| Formula | Symmetry | System | Theory | Volume per atom [Å3/atom] | observed |
|---|---|---|---|---|---|
| InB3N3Sb | Pmm2 | - | PBE+D3(BJ) | 19 | - |
| In₃Ga₂AlAs₆ | No. 156 | - | DFT-PBEsol | 25 | - |
| HfTiSi₄ | No. 22 | [001] axis strained uniaxially by +2% | MACE-MPA-0 (machine-learned potential) | 15 | - |
| tetragonal Mo₅Si₃ | - | - | PET-OMat-S (machine-learned potential) | 14 | volume = 14.17 Å³/atom (diffraction) |
| monoclinic ZrO₂ | - | - | DFT-PBEsol | 12 | volume = 11.73 Å³/atom (298 K, diffraction) |
| Ho₂Pt₇NiSi | No. 38 | - | DFT-PBE | 18 | - |
| TaMo₃S₅Te₃ | No. 6 | [100] axis strained uniaxially by +0.8% | r²SCAN+D3(BJ) | 21 | - |
| C15 ZrMo₂ | No. 227 | [110] axis strained uniaxially by +1.6% | DFT-r2SCAN | 18 | unstrained ZrMo2 (Fd-3m): volume = 17.92 Å³/atom (diffraction) |
| CoAg₂Cu | No. 25 | under 9 GPa | EAM (force field) | 14 | - |
| rutile SnO₂ | - | - | DFT-r2SCAN | 12 | volume = 11.91 Å³/atom (diffraction) |
| Hf2GeSiO8 | I-4 | +1.2% biaxial strain in the (110) plane | DFT-PBEsol | 10 | - |
| MgCd₂ZnO₄ | No. 38 | - | MACE-MPA-0 (machine-learned potential) | 14 | - |
| trigonal Te | P3121 | - | DFT-PBE | 35 | volume = 33.77 Å³/atom (diffraction) |
| Y₂Mn₂O₃S₃ | No. 115 | - | MACE-MPA-0 (machine-learned potential) | 17 | - |
| Si₅C₄Sn | No. 160 | under 3 GPa | rev-vdW-DF2 | 13 | - |
| Hg₄ZnSeTe₄ | No. 82 | - | Stillinger-Weber (force field) | 31 | - |